rigid-ion Morse (force field) gives NiZnO2 (space group P1) (remark: doubtful: it relaxed to a cell whose proportions differ from the given one's by over 8%) a volume per atom of 10.9 Å3/atom.
GFN1-xTB (tight binding) gives CuPt-ordered Ga0.5Al0.5As a volume per atom of 22.8 Å3/atom.
r²SCAN predicts that cubic TaKO3 has a volume per atom of 12.8 Å3/atom. Experiment gives TaKO3 (Pm-3m) a volume of 12.69 Å³/atom (298 K, diffraction).
PBE+D3(BJ) gives Mg2AsI (space group R3m) (-1.5% (0001) biaxial strain) a volume per atom of 30.1 Å3/atom.
SevenNet-0 (machine-learned potential) gives IrLi2O3 (space group C2/m) (+1% [001] uniaxial strain) a volume per atom of 13.3 Å3/atom.
PBE+D3 predicts that Sb2S3 (space group C2/m) has a volume per atom of 25.2 Å3/atom. Experimentally, Sb2S3 (Pnma) has a volume of 24.33 Å³/atom (225 K, diffraction).
GGA-PBEsol predicts that Zr3NbO8 (space group P-4m2) has a volume per atom of 10.9 Å3/atom.
r²SCAN predicts that GaInY2S6 (space group P-6m2) (at p = 6 GPa) has a volume per atom of 22.2 Å3/atom.